Computed values

wollastonite-type calcium metagermanate was studied in r2SCAN, where its volume per atom equals 14.5 Å³ per atom. When CaGeO3 (P-1) is measured, the volume is 14.31 Å³/atom (diffraction).

Within r2SCAN+rVV10, orthorhombic Li2BeF4 (lithium tetrafluoroberyllate) (space group Cmcm, no. 63) is found to have a D_calc of 1.80 g/cm³, an energy relative to competing phases of 61 meV/atom and a cohesive energy of 4.82 eV atom⁻¹.

tetragonal AgZn2GaTe4 (space group I-42m, no. 121) was studied in r2SCAN+rVV10, where its electron density-of-states effective mass equals 0.10 m0, its electron effective mass in the lightest direction equals 0.11 m0, its m*e along the heaviest axis equals 0.11 m0, its interband spacing to the next-higher band at the electron band edge equals 1.12 eV, its density of states effective mass of holes mdh equals 0.91 m0 and its smallest principal effective mass of holes equals 0.51 m0.

Within PBEsol, Ca2La3Ge3 (space group P63/mcm) is found to have a D_calc of 5.27 g/cm³ and a DOS at the Fermi level of 0.42 per eV per atom.

Within r2SCAN, averaged at 300 K, double perovskite Cs2AgAsCl6 (space group Fm-3m) is found to have an avg. mh* of 0.45 m0.

Within r2SCAN+rVV10, trigonal Pb2SnTeSe2 (space group P-3m1, no. 164) is found to have a wavenumber of the softest optical phonon of -16 cm-1 and a highest Γ-point phonon frequency including LO–TO splitting of 145 cm-1.

tetragonal BaAu2Ga2 (space group I4/mmm, no. 139) was studied in r2SCAN, where its formation energy per atom equals -0.61 eV atom⁻¹.

orthorhombic KCuHfS3 (space group Cmcm, no. 63) (gap: HSE06, wavelength: 589, thickness: 500) was studied in r2SCAN with independent particles and HSE06's gap, where its ion-clamped dielectric constant within the independent-particle approximation (IPA) equals 6.45.

Ca2MgNi3N3 (space group Amm2) was studied in a learned potential, at 300 K with vibrations, on a structure that the potential relaxed and DFT didn't, where its vibrationally corrected equilibrium volume at 300 K (machine learning interatomic potential) equals 14.63 Å³ per atom.

Within PBEsol, for the best-conducting or the mean polarisation, hexagonal CaPd2Zn3 (space group P6/mmm, no. 191) (wavelength: 532, thickness: 10) is found to have an energy of the first plasmon for the polarisation of highest conductivity or averaged over polarisations of 6.64 eV.

Within r2SCAN+rVV10, trigonal SrPb2Se3 (space group P-3m1, no. 164) is found to have a net magnetization of 0.00 Bohr magnetons per atom.

Within PBEsol, tetragonal RbGaH4 (space group P4/nmm, no. 129) is found to have a formation energy per atom of -0.17 eV atom⁻¹.

cubic ScCu2Tl (space group Fm-3m, no. 225) was studied in r2SCAN, where its D_calc equals 9.50 g/cm³, its energy relative to competing phases equals 61 meV/atom, its cohesive energy equals 3.63 eV atom⁻¹ and its DOS at the Fermi level equals 0.33 per eV per atom.

tetragonal AgLaOTe (space group P4/nmm, no. 129) (start: r²SCAN) was studied in G₀W₀@r2SCAN, where its lowest direct QP gap from one-shot GW starting from r2SCAN equals 2.61 eV and its r2SCAN-based G0W0 direct–fundamental gap difference equals 0.00 eV.

orthorhombic CuHgSI (space group Pna2_1, no. 33) was studied in r2SCAN+rVV10, where its electron density-of-states effective mass equals 0.25 m0, its electron effective mass in the lightest direction equals 0.20 m0, its m*e along the heaviest axis equals 0.32 m0, its interband spacing to the next-higher band at the electron band edge equals 1.05 eV, its density of states effective mass of holes mdh equals 1.71 m0 and its smallest principal effective mass of holes equals 0.75 m0.

Within optB86b-vdW, MgPtI6 (space group P-31m) is found to have a formation energy per atom of -0.45 eV atom⁻¹.